Computed values

We ran DFT-r2SCAN on MgInGaSnN4 (space group Pm) and found that its V/N is 13.6 A^3/atom.

We ran DFT-PBE on BaAg2ZrTe4 (space group Cmm2) (+1% uniaxial strain parallel to [010]) and found that its V/N is 35.8 A^3/atom.

When Y2ZnO4 (space group R3m) ((11-20) plane strained biaxially by -3%) is calculated with DFT-PBE, the V/N is 14.3 A^3/atom.

When Mg2TiGeO6 (space group R3) ((0001) plane strained biaxially by -2%) is calculated with PET-OMAD-S (machine-learned potential), the V/N is 9.7 A^3/atom.

When Ti3TaAl8 (space group Imm2) (-1% biaxial strain in the (010) plane) is calculated with DFT-PBEsol, the V/N is 15.4 A^3/atom.

We ran CHGNet 0.3.0 (machine-learned potential) on rhombohedral Ba2BiTaO6 ((10-10) plane strained biaxially by -1.5%) and found that its V/N is 16.1 A^3/atom.

When Ag2NiSn (space group Fm-3m) is calculated with MACE-MPA-0 (machine-learned potential), the V/N is 17.2 A^3/atom.

We ran PET-OMat-S (machine-learned potential) on Ba3Cd2Sb4 (space group C2/m) (+1% uniaxial strain parallel to [010]) and found that its V/N is 36.1 A^3/atom. As measured, unstrained Ba3Cd2Sb4 (C2/m) has a volume of 34.31 Å³/atom (120 K, diffraction).

When Hf2ZrGeO8 (space group P2) is calculated with MACE-MPA-0 (machine-learned potential), the V/N is 13.5 A^3/atom.

When ordered CdSe0.5Te0.5 (space group R3m) is calculated with PET-OMat-S+D3(BJ) (machine-learned potential), the V/N is 31.6 A^3/atom.

We ran EAM (force field) on PtAg (space group P-6m2) (+0.75% uniaxial strain parallel to [0001]) and found that its V/N is 15.5 A^3/atom.

We ran SevenNet-0 (machine-learned potential) on Pb4Nb2O9 (space group P-3m1) (P = 2 GPa) and found that its V/N is 16.1 A^3/atom.

We ran DFT-PBE on Mn2FeNi (space group P4/mmm) (+1% biaxial strain in the (100) plane) (remark: doubtful) and found that its V/N is 10.6 A^3/atom.

We ran DFT-PBEsol on hexagonal WN (space group P-6m2) and found that its V/N is 10.1 A^3/atom. Experimentally, it has a volume of 10.23 Å³/atom (diffraction).

We ran PET-OMAD-S (machine-learned potential) on Sc2Pt3Si2 (space group Pbam) ((010) plane strained biaxially by +0.75%) and found that its V/N is 15.9 A^3/atom. In experiments on unstrained Sc2Pt3Si2 (Pbam), the volume is 15.87 Å³/atom (298 K, diffraction).

When NbTi2Si6 (space group C222) is calculated with MACE-MPA-0 (machine-learned potential), the V/N is 14.3 A^3/atom.

When MgZnPI (space group P3m1) (+1.6% biaxial strain in the (0001) plane) is calculated with AM05, the V/N is 28.8 A^3/atom.

We ran PBE+D3(BJ) on CuBiO3 (space group R-3c) and found that its V/N is 13.6 A^3/atom.

When Ba2TiSnO6 (space group Pmm2) ((001) plane strained biaxially by -2%) is calculated with DFT-PBE, the V/N is 13.7 A^3/atom.

When ZrCl3 (space group P6_3/mcm) ((11-20) plane strained biaxially by -2%) is calculated with PBE+D3(BJ), the V/N is 25.3 A^3/atom. When unstrained ZrCl3 (C2/m) is measured, the volume is 40.84 Å³/atom (diffraction).

We ran PET-OMat-S (machine-learned potential) on B2 CoAl (space group Pm-3m) ((001) plane strained biaxially by +1%) and found that its V/N is 11.7 A^3/atom.

We ran DFT-PBEsol on BaCaCd2O4 (space group P4/mmm) and found that its V/N is 15.9 A^3/atom.

When Pb2ZrTiO6 (space group P4/mmm) is calculated with DFT-PBE, the V/N is 13.6 A^3/atom.

When gamma-CuBr is calculated with GFN1-xTB (tight binding), the V/N is 24.5 A^3/atom. Experiment gives it a volume of 23.03 Å³/atom (diffraction).

We ran DFT-PBE on ordered Sn0.5Ge0.5 (space group P6_3/mmc) and found that its V/N is 25.1 A^3/atom.

We ran DFT-PBE on CaOsO2S (space group P4/mmm) and found that its V/N is 15.7 A^3/atom.

We ran MACE-MPA-0 (machine-learned potential) on Sn5Pb7Si4 (space group P3m1) and found that its V/N is 33.8 A^3/atom.

When SrCaZrTiO6 (space group P-42c) (-1% uniaxial strain parallel to [001]) is calculated with PET-OMAD-S (machine-learned potential), the V/N is 12.3 A^3/atom.

We ran DFT-PBEsol on CoCu (space group P6_3/mmc) and found that its V/N is 10.9 A^3/atom.

We ran DFT-PBEsol on Ni4N (space group P-43m) and found that its V/N is 10.3 A^3/atom.

We ran DFT-PBEsol on AuBiZr2O6 (space group P4/mmm) and found that its V/N is 13.6 A^3/atom.

We ran DFT-PBE on BaMg2Bi2 (space group P-3m1) (+1.5% biaxial strain in the (0001) plane) and found that its V/N is 35.6 A^3/atom. In experiments on unstrained BaMg2Bi2 (P-3m1), the volume is 33.63 Å³/atom (diffraction).